Calculated properties

r²SCAN run on EuLu2O4 (space group Pnma, no. 62) (remark: the magnetic order is undecided) finished: highest magnetic moment on any atom = 6.72 Bohr magnetons, saturation magnetization = 0.00 T, energy of the lowest non-ferromagnetic order relative to the ferromagnetic state = 0.0 meV per magnetic atom; vs measured: saturation moment per atom = 1 μB (powder, in a saturating field, 1.8 K, SQUID magnetization to 5 T)
HSE run on CsTl2LaF6 (space group P-3m1, no. 164) finished: formation energy = -2.96 eV atom⁻¹
GGA-PBE run on Co2As (space group P-62m) finished: highest magnetic moment on any atom = 0.91 Bohr magnetons, saturation magnetization = 0.36 T, spin polarization ratio at the Fermi energy (absolute value) = 86 %, energy of the lowest non-ferromagnetic order relative to the ferromagnetic state = 18 meV per magnetic atom
HSE run on layered Li2MnO3 (space group C2/m, no. 12) finished: calculated minimum direct band gap = 4.17 eV; vs measured: optical gap = 2.03 eV (roughly, at an unstated temperature, from the optical absorption edge)
r2SCAN+rVV10 run on CoTeO4 (space group P-421m, no. 113) finished: volume = 11.0 Å3/atom
r2SCANh run on Li2BeS2 (space group Fdd2, no. 43) finished: total magnetic moment per atom = 0.00 μ_B/atom
r2SCAN+rVV10 run on AgGaCl5 (space group C2/m, no. 12) finished: calculated minimum direct band gap = 0.71 eV
an optimally tuned hybrid (PBE-based) run on Ba11Ta4V4O31 (space group R-3m, no. 166) finished: tuned fraction of short-range exact exchange = 23.9 %, second central moment of the Wannier function used in the tuning procedure = 1.18 Å²